| crystal | space group | system | theory | remark | result | experiment |
|---|---|---|---|---|---|---|
| Nb2MnRu | Fm-3m, No. 225 | - | HSE06 hybrid DFT | - | isotropic Poisson ratio (VRH) 0.312; longitudinal sound velocity vl (polycrystalline) 6.403 km s⁻¹; polycrystalline shear wave velocity 3.349 km s⁻¹; Debye temperature (elastic) 453.2 K | - |
| V2CrW3Pt6 | C2/m, No. 12 | - | DFT (PBEsol) | not the ground state | isotropic Poisson ratio (VRH) 0.268; longitudinal sound velocity vl (polycrystalline) 5.260 km s⁻¹; polycrystalline shear wave velocity 2.960 km s⁻¹; Debye temperature (elastic) 402.9 K | - |
| Mg3Te2Cl2 | I2_13, No. 199 | - | PBE0-1/3+SOC | - | isotropic Poisson ratio (VRH) 0.368; longitudinal sound velocity vl (polycrystalline) 3.525 km s⁻¹; polycrystalline shear wave velocity 1.611 km s⁻¹; Debye temperature (elastic) 184.6 K | - |
| Ba3La | P4/mmm, No. 123 | - | DFT (PBEsol) | - | isotropic Poisson ratio (VRH) 0.239; longitudinal sound velocity vl (polycrystalline) 2.199 km s⁻¹; polycrystalline shear wave velocity 1.288 km s⁻¹; Debye temperature (elastic) 115.5 K | - |
| Mn3Mo | Immm, No. 71 | - | DFT (PBEsol) | - | isotropic Poisson ratio (VRH) 0.360; longitudinal sound velocity vl (polycrystalline) 6.223 km s⁻¹; polycrystalline shear wave velocity 2.908 km s⁻¹; Debye temperature (elastic) 426.6 K | - |
| Ni2PbO4 | Fd-3m | - | HSE06 hybrid DFT | - | isotropic Poisson ratio (VRH) 0.364; longitudinal sound velocity vl (polycrystalline) 5.470 km s⁻¹; polycrystalline shear wave velocity 2.531 km s⁻¹; Debye temperature (elastic) 374.3 K | - |
| half-Heusler VCoSn | - | - | DFT-LDA | - | isotropic Poisson ratio (VRH) 0.340; longitudinal sound velocity vl (polycrystalline) 5.633 km s⁻¹; polycrystalline shear wave velocity 2.775 km s⁻¹; Debye temperature (elastic) 374.3 K | - |
| TaAu | Cmme, No. 67 | - | DFT (PBEsol) | - | isotropic Poisson ratio (VRH) 0.425; longitudinal sound velocity vl (polycrystalline) 3.631 km s⁻¹; polycrystalline shear wave velocity 1.310 km s⁻¹; Debye temperature (elastic) 171.6 K | - |
| ZrRuRhGa | F-43m, No. 216 | - | DFT (PBEsol) | - | isotropic Poisson ratio (VRH) 0.303; longitudinal sound velocity vl (polycrystalline) 5.802 km s⁻¹; polycrystalline shear wave velocity 3.083 km s⁻¹; Debye temperature (elastic) 414.9 K | - |
| RuLiZn2 | Fm-3m, No. 225 | - | HSE06 hybrid DFT | - | isotropic Poisson ratio (VRH) 0.338 | - |
| Sc3MnPb2 | P-3m1, No. 164 | - | r2SCAN meta-GGA | - | isotropic Poisson ratio (VRH) 0.360; longitudinal sound velocity vl (polycrystalline) 3.611 km s⁻¹; polycrystalline shear wave velocity 1.687 km s⁻¹; Debye temperature (elastic) 200.7 K | - |
| HfZr3CN3 | Pm-3m | - | DFT (PBEsol) | - | isotropic Poisson ratio (VRH) 0.234; longitudinal sound velocity vl (polycrystalline) 7.500 km s⁻¹; polycrystalline shear wave velocity 4.420 km s⁻¹; Debye temperature (elastic) 638.3 K | - |
| TaNb | P2_1/m, No. 11 | - | DFT (PBEsol) | - | isotropic Poisson ratio (VRH) 0.373; longitudinal sound velocity vl (polycrystalline) 4.554 km s⁻¹; polycrystalline shear wave velocity 2.051 km s⁻¹; Debye temperature (elastic) 264.8 K | Nb0.5Ta0.5 (alloy, Im-3m): Debye temperature = 261 K |
| rock-salt indium(III) nitride | Fm-3m, No. 225 | - | r2SCAN meta-GGA | - | isotropic Poisson ratio (VRH) 0.254; longitudinal sound velocity vl (polycrystalline) 6.269 km s⁻¹; polycrystalline shear wave velocity 3.599 km s⁻¹; Debye temperature (elastic) 510.6 K | InN (wurtzite, P63mc): Debye temperature = 660 K (calorimetric, calorimetry) |
| A15 Ti3Pd | - | - | DFT (PBEsol) | - | isotropic Poisson ratio (VRH) 0.352; longitudinal sound velocity vl (polycrystalline) 5.704 km s⁻¹; polycrystalline shear wave velocity 2.725 km s⁻¹; Debye temperature (elastic) 365.4 K | - |
| Tl4As3Bi | P-43m, No. 215 | - | HSE06 hybrid DFT | - | isotropic Poisson ratio (VRH) 0.303; longitudinal sound velocity vl (polycrystalline) 2.912 km s⁻¹; polycrystalline shear wave velocity 1.548 km s⁻¹; Debye temperature (elastic) 160.7 K | - |
| cubic gallium(III) nitride | - | - | DFT (PBEsol) | - | isotropic Poisson ratio (VRH) 0.262; longitudinal sound velocity vl (polycrystalline) 7.343 km s⁻¹; polycrystalline shear wave velocity 4.170 km s⁻¹; Debye temperature (elastic) 613.9 K | GaN (P63mc): longitudinal speed of sound = 7.8 km/s (from the single-crystal elastic constants), transverse speed of sound = 4.444 km/s (single crystal, average of measured single-crystal elastic constants); GaN (wurtzite, P63mc): Poisson's ratio = 0.23, Debye temperature = 600 K |
| LiZnAs | F-43m | on the lattice of LiZnP | DFT-LDA | - | isotropic Poisson ratio (VRH) 0.268; longitudinal sound velocity vl (polycrystalline) 5.679 km s⁻¹; polycrystalline shear wave velocity 3.197 km s⁻¹; Debye temperature (elastic) 432.2 K | - |
| Hf3SnO8 | P-43m, No. 215 | - | r2SCAN meta-GGA | - | isotropic Poisson ratio (VRH) 0.408; longitudinal sound velocity vl (polycrystalline) 5.592 km s⁻¹; polycrystalline shear wave velocity 2.203 km s⁻¹; Debye temperature (elastic) 334.8 K | - |
| C3S | P-43m, No. 215 | - | HSE06 hybrid DFT | - | isotropic Poisson ratio (VRH) 0.318; longitudinal sound velocity vl (polycrystalline) 7.424 km s⁻¹; polycrystalline shear wave velocity 3.838 km s⁻¹; Debye temperature (elastic) 534.7 K | - |
| NaLi3HfS4 | P-43m, No. 215 | - | vdW-DF3-opt1 | - | isotropic Poisson ratio (VRH) 0.355; longitudinal sound velocity vl (polycrystalline) 3.567 km s⁻¹; polycrystalline shear wave velocity 1.692 km s⁻¹; Debye temperature (elastic) 197.2 K | - |
| RuIr7 | Fm-3m, No. 225 | - | BEEF-vdW | - | isotropic Poisson ratio (VRH) 0.229; longitudinal sound velocity vl (polycrystalline) 5.447 km s⁻¹; polycrystalline shear wave velocity 3.230 km s⁻¹; Debye temperature (elastic) 436.5 K | - |
| Ta3As | Pm-3n, No. 223 | - | DFT (PBEsol) | - | isotropic Poisson ratio (VRH) 0.301; longitudinal sound velocity vl (polycrystalline) 4.637 km s⁻¹; polycrystalline shear wave velocity 2.473 km s⁻¹; Debye temperature (elastic) 322.5 K | - |
| V6CuPd | Pm-3 | - | DFT (PBEsol) | - | isotropic Poisson ratio (VRH) 0.310; longitudinal sound velocity vl (polycrystalline) 6.567 km s⁻¹; polycrystalline shear wave velocity 3.443 km s⁻¹; Debye temperature (elastic) 487.7 K | - |